Computed values

r²SCAN gives TaCrN2 [Imm2, orthorhombic] (on the lattice of TaNbN2) a density of states within about 0.2 eV of the Fermi level of 0.414 states/eV per atom, a mean Fermi velocity of 2.412 10⁵ m/s, a spin polarisation near the Fermi level of 62.52 % and a largest spin moment on one atom of 1.885 μB.
GGA-PBEsol predicts that Al5P3Sb2 [R3m] (remark: doubtful: it includes the strain energy of another functional's geometry) has a formation energy of -0.31 eV/atom.
HSE06 gives InGaScAlO6 [Cm, monoclinic] a theoretical band gap of 4.25 eV.
GFN1-xTB (tight binding) predicts that Al3PAs2 [Cm] has a shear modulus (Hill average) of 31.74 GPa, a Young's modulus (Hill average) of 82.51 GPa, a highest zone-centre vibration of the computed cell of 404.7 cm⁻¹ and an energy relative to the Imm2 order of 0.640 meV/atom.
PBE+D3 predicts that Al4As3Sb [Amm2] has a formation energy of -0.37 eV/atom.
GGA-PBE predicts that La2CuSi [P4/mmm, tetragonal] has a density of states within about 0.2 eV of the Fermi level of 0.766 states/eV per atom and a mean Fermi velocity of 3.382 10⁵ m/s.
PET-OMat-S (machine-learned potential) predicts that Cd2TeSe [P-4m2, tetragonal] (-3.6% biaxial strain in the (110) plane, other dimensions held) has an energy relative to the unstrained cell of 24.45 meV/atom and a mean in-plane stress, positive in tension of -3.555 GPa.
HSE06@PBE predicts that MoWSe4 [P-3m1, trigonal] (+2.4% uniaxial strain along [11-20], other dimensions held) has a theoretical smallest direct gap of 1.828 eV. Measurements on unstrained MoWSe4 (alloy, P63/mmc) find a smallest direct gap of 1.6 eV (80 K, reflectance).
r²SCAN predicts that TmFeO3 (thulium orthoferrite) [Cc, monoclinic] (remark: 4f levels left out) has a theoretical gap between filled and empty bands at the mesh's k-points, which can be wider than the band gap (0 if under 0.1 eV) of 0.79 eV.
MACE-MPA-0 (machine-learned potential) gives SnSi2Ge3 [Imm2, orthorhombic] (+1.2% biaxial strain in the (001) plane) a lowest optical phonon at the zone centre (negative if imaginary) of 75.56 cm⁻¹.
GGA-PBE gives BN (boron nitride) [F-43m, cubic] (-2.4% biaxial strain in the (001) plane, other dimensions held) a theoretical band gap of 4.29 eV. Measurements on unstrained BN (zincblende, F-43m) find a band gap of 6.4 eV (300 K, indirect).
GGA-PBEsol gives SnGeSi [Imm2, orthorhombic] a formation energy of 0.09 eV/atom.